Computed values

orthorhombic PtSn4 (Ccce) | PBEsol | a: 6.426 angstrom | unit-cell edge length b: 11.36 angstrom | c lattice constant: 6.421 angstrom | mass density: 9.492 g cm⁻³ | avg. NN distance r_NN: 2.787 angstrom | shortest interatomic distance: 2.787 angstrom; vs lab value: a = 6.426, b = 11.381, c = 6.397 Å (diffraction, on the paper's own axes)
C (Fd-3m), (110) surface, 10.1 Å film, hydrogen-capped | PBEsol | electron affinity χ: 0.95 eV
ilmenite-type MgGeO3 (R-3), (0001) surface, 9.2 Å film | r2SCAN | electron affinity χ: 1.60 eV
cubic Au (Fm-3m), (311) slab, 3.7 Å film | PBEsol | avg. NN distance r_NN: 2.772 angstrom | slab thickness d between the centres of the outermost atoms: 2.281 angstrom | shortest interatomic distance: 2.772 angstrom
monoclinic SrSO3 (P21/m) | vdW-DF2 | ΔE_f: -2.30 eV atom⁻¹; vs lab value: SrSO3 (phase not stated): formation enthalpy -1177 kJ/mol, or -2.44 eV/atom (298 K)
defect chalcopyrite CdGa2S4 (I-4), neutral vacancy on the gallium sublattice (site 2 of 2), 35-atom cell, from the pure elements | PET-OMat-S (machine-learned potential) | formation energy E_f: 5.46 eV
CoNiAl2, thin (110)-oriented layer, about 8 Å thick, with Si for the outermost Al | PBEsol (remark: doubtful) | electronic density of states near the Fermi level (within about 0.2 eV): 0.625 states/eV per atom | largest atomic spin magnetic moment: 0.419 Bohr magnetons
hexagonal Al2CO (P-6m2), (11-20) slab, 5.2 Å film | PBEsol | electron affinity χ: 3.19 eV
ScIn2AlO6 (R3), neutral In vacancy (site 1 of 2), 40-atom cell | PBEsol | net spin magnetisation per cell: 2.999 Bohr magnetons | largest atomic spin magnetic moment: 0.422 Bohr magnetons
tetragonal CaNi2As2 (I4/mmm), (100) slab, 4.1 Å film | LDA | surface formation energy: 1.16 J/m2
zinc-blende GaBi, (110) slab, 9.0 Å film | r2SCAN | ionization potential (IP): 4.19 eV
VMo2ReS8, atomically thin sheet | PET-OMat-S (machine-learned potential) (remark: doubtful) | mixing enthalpy ΔH_mix with respect to Mo3ReS8 and V3ReS8 in the same 2D structure: -21.25 meV per atom